Calculated properties

Within GGA-PBE, the (110) facet of GaAs (4.1-Å-thick slab) is found to have an EA of 3.7 eV. Experimentally, it has an electron affinity of 4.07 eV (single crystal, (110) face, photoelectric threshold minus gap).

Within optB88-vdW, a sheet of WSSe (Cm) (2 layers) (remark: doubtful) is found to have an EA of 4.0 eV.

Within r²SCAN, a sheet of WS2 (P63/mmc) (1 layer) is found to have an EA of 3.9 eV. In the lab, WS2 (R3m) shows an electron affinity of 3.62 eV (film, 1 layer, inverse photoemission with UPS).

Within GGA-PBE, the (11-20) facet of AlBAsSb (R3m) (5.8-Å-thick slab) is found to have an EA of 4.1 eV.

The (010) facet of brookite (TiO2) (13.8-Å-thick slab) was studied in GGA-PBEsol, where its EA equals 5.5 eV. As measured, TiO2 (phase not stated) has an electron affinity of 4.1 eV (from conduction band minimum versus vacuum).

A freestanding sheet of Hf3S5Se (Cm) (2-layer slab) was studied in HSE06@PBE, where its EA equals 4.8 eV.

Within GGA-PBE, the (11-20) facet of SnPb2S2Se (P3m1) (4.3-Å-thick slab) is found to have an EA of 3.2 eV.

Within LDA, a freestanding sheet of Sn2SSe3 (Cm) (2-layer slab) (remark: doubtful) is found to have an EA of 5.5 eV.

The (11-20) surface of ZnSiN2 (R3m) (7.7 Å film) was studied in GGA-PBE, where its EA equals 4.3 eV.

Within r²SCAN, the (010) facet of ZnCdO2 (Pmn21) (6.1-Å-thick slab) is found to have an EA of 5.5 eV.

Within revPBE, the (001) facet of SiS2 (Pa-3) (8.5-Å-thick slab) (remark: doubtful: the cells may differ in a second way, such as a distortion that only some of them made, so their differences needn't come from the stated change) is found to have an EA of 3.5 eV.

Within HSE06, the (11-20) facet of AlGa2P2Sb (P3m1) (4.1-Å-thick slab) is found to have an EA of 3.4 eV.

Within GGA-PBE, the (100) surface of MgZnF4 (P-421m) (4.7 Å film) is found to have an EA of 4.2 eV.

Within MS2, the (11-20) facet of 2H-SiC (hydrogen-terminated film, 9.2 Å thick) is found to have an EA of 2.1 eV.

The (001) facet of GeSiO4 (P21) (21.1-Å-thick slab) was studied in PW91, where its EA equals 5.3 eV.

Within LDA, a freestanding sheet of GeSb2Te4 (R3m) (1-layer slab) (remark: doubtful) is found to have an EA of 4.3 eV.